Al2Ge2O7 (C2/m), 9 GPa; evGW0@r2SCAN; computed electronic band gap 7.36 eV
BeCd3S4 (P-43m); evGW0@r2SCAN; computed electronic band gap 3.00 eV
Bi3O4Cl (P4/mmm), at the lattice parameters of Bi3O4Br; LAK; computed electronic band gap 1.65 eV; vs experiment: unstrained Bi3O4Cl (phase not stated): optical gap 2.79 eV (powder)
FeNi5 (P4/mmm), (001) plane strained biaxially by +3%, remaining dimensions unchanged; HSEsol; computed electronic band gap 0.00 eV
Sr6CSeCl6 (P4/mmm), on the lattice of Sr6CTeCl6; DFT-LDA; computed electronic band gap 0.00 eV
Ti2TaMn3 (P4/mmm); r2SCAN meta-GGA; computed electronic band gap 0.00 eV
Rh8CuNi (P4/mmm), at 8 GPa; DFT-LDA; computed electronic band gap 0.00 eV
YLuPt2In4 (Amm2); HSE06 hybrid DFT; computed electronic band gap 0.00 eV
SrPdO3 (P63/mmc), at the lattice parameters of BaPdO3; DD-r2SCANH; computed electronic band gap 3.73 eV
Sc8AsP3S4 (R-3m); HISS; computed electronic band gap 0.00 eV
Cr4MoN3 (P63/mmc); MS1 (remark: not the ground state); computed electronic band gap 0.00 eV
CaMg2P2 (I4/mmm); LMBJ; computed electronic band gap 1.00 eV
ZrTi3Si3Ge (Pm), sheared by +3.6% between the [100] and [010] axes; HSE06 hybrid DFT; computed electronic band gap 0.00 eV
C6H17PN2O5 (P-1); ωB97X; computed electronic band gap 11.17 eV
Zr3O (R-3c), +2.25% [11-20] uniaxial strain, lateral dimensions fixed; DFT (PBEsol); computed electronic band gap 0.00 eV
CsMg4SbAs2 (P4/mmm), (100) in-plane biaxial strain of +2%; HSE06 hybrid DFT; computed electronic band gap 1.51 eV
C14H12F12I2N2 (P-1), 4 GPa; HISS; computed electronic band gap 5.55 eV
TiRuAl2 (F-43m), (111) in-plane biaxial strain of +0.75%; ωB97X; computed electronic band gap 4.50 eV
Ta5Cr2 (C2/m), at the lattice parameters of Ta5Mo2; r2SCAN meta-GGA; computed electronic band gap 0.00 eV
HfTi2Cr2N5 (R3m), (0001) plane strained biaxially by +2.4%, remaining dimensions unchanged; HSE12; computed electronic band gap 0.00 eV
UGe2 (Cmmm); HSE06 hybrid DFT; computed electronic band gap 0.00 eV; vs experiment: band gap 0 eV (orthorhombic, a metal, no gap)
ZnTe (I4/m); HSE06 hybrid DFT; computed electronic band gap 2.04 eV; vs experiment: ZnTe (cubic, F-43m): band gap 2.26 eV (300 K)
tetradymite-type Sb2SeTe2, sheared by +5.4% between the [1-100] and [0001] axes; M05; computed electronic band gap 1.08 eV; vs experiment: unstrained Sb2SeTe2 (R-3m): band gap 0.34 eV (296 K, optical transmission)
Mg2InSbO6 (R3), +2% uniaxial deformation along [0001]; sX-LDA; computed electronic band gap 3.75 eV
LiSc2OsO6 (P21/c), (001) in-plane biaxial strain of +1.5%; HSE06 hybrid DFT; computed electronic band gap 1.95 eV
Sn3SeTe2 (P-3m1), +1% [0001] uniaxial strain, lateral dimensions fixed; LAK; computed electronic band gap 0.23 eV
Ba2CoZnO2S2 (P3m1), (0001) in-plane biaxial strain of +1.2%; HSE06 hybrid DFT; computed electronic band gap 2.79 eV
Ti2Ir2Co2ZnAl (P-4m2); HSE06 hybrid DFT (remark: doubtful); computed electronic band gap 0.00 eV
Mg2AgAlSe4 (I-42m); PBE0; computed electronic band gap 3.52 eV
Ca2RuPdZn (Imm2); vdW-DF2; computed electronic band gap 0.00 eV
Ge2Te3 (P-31m); HSE06 hybrid DFT; computed electronic band gap 0.00 eV
NbTe4 (P4/mcc), +2.25% [001] uniaxial strain, lateral dimensions fixed; AM05; computed electronic band gap 0.00 eV; vs experiment: unstrained NbTe4 (P4/mcc): band gap 0 eV (metallic, no gap)